Computed values

Calculations on Ba2CuO2Se (P4/mmm) with r2SCAN+rVV10 (remark: doubtful) yield a density of states within about 0.4 eV of the Fermi level of 0.352 states/eV per atom. Calculations on MoGeSi (P4/mmm) with HISS+SOC yield a theoretical band gap of 0.00 eV. Calculations on Ag4ZrTe3S (Cm) (in the unit cell of Ag4TiTe3S) with DFT-HSE06 yield a lowest optical phonon at the zone centre (negative if imaginary) of 31.31 cm⁻¹. Calculations on Mg2HfZrAu4 (P4/mmm) with PET-MAD-S 1.6 (machine-learned potential) yield an elastic constant C44 of 22.89 GPa, a Poisson's ratio (Hill average) of 0.399, a longitudinal speed of sound in a polycrystal of 3.011 km/s, a transverse speed of sound in a polycrystal of 1.235 km/s and an elastic Debye temperature of 157.0 K. Calculations on Ca4SeTe3 (Cmmm) (uniaxial strain ∥ [010]: -3%) with DFT-r2SCAN yield a static permittivity of 11.8. With PBEsol+D3(BJ), we obtain for carbon monoxide (Pnma) (remark: doubtful: it relaxed to a cell whose proportions differ from the given one's by over 8%; without LO-TO splitting) a top optical phonon of 2187 cm⁻¹. In the lab, CO (P213) shows a highest zone-centre phonon of 2139 cm⁻¹ (Raman scattering). Calculations on La2Mn2O3Te2 (I4/mmm) (-2.4% biaxial strain in the (100) plane) with DFT-r2SCAN (remark: without LO-TO splitting) yield a top optical phonon of 449 cm⁻¹. Calculations on TiNiSi4 (P4/mmm) with SevenNet-0 (machine-learned potential) (remark: without LO-TO splitting) yield a top optical phonon of 353 cm⁻¹. Calculations on MgZnCd2S2Se2 (Pm) with r2SCAN+rVV10 yield an energy of formation of -0.98 eV per atom. Calculations on MgSn2HgS4 (P2/m) with DFT-PBEsol yield a bulk modulus of 69 GPa. Calculations on MgAuCu2 (I4/mmm) with DFT-HSE06 yield a theoretical band gap of 0.00 eV. With DFT-PBEsol, we obtain for LaPdZnSi2 (I-4m2) (on the lattice of LaPdZnGe2) a lowest optical phonon at the zone centre (negative if imaginary) of 79.53 cm⁻¹. Calculations on SrNiSeO6 (P312) (at 2 GPa) with DFT-r2SCAN yield a volume of 12.1 Å³ per atom. Calculations on Ru3PtCu2Al6 (I4mm) with PET-MAD-S 1.6 (machine-learned potential) (remark: doubtful: the cell and its end members may not have kept one structure) yield an energy of mixing from Ru2CuAl3 and Pt2CuAl3 in the P4/mmm structure of -30.48 meV/atom. Calculations on TiRu2 (Cmmm) with DFT-PBEsol (remark: without LO-TO splitting) yield a top optical phonon of 248 cm⁻¹. With DFT (LDA), we obtain for PbRuTeO6 (P312) (at 5 GPa) a theoretical band gap of 0.00 eV.